Calculated properties

According to r²SCAN, B2 PdCu [Pm-3m] (+2% uniaxial strain along [110]) has an average volume per atom of 13 A^3/atom. In the lab, unstrained PdCu (Pm-3m) shows a volume of 13.34 Å³/atom (diffraction).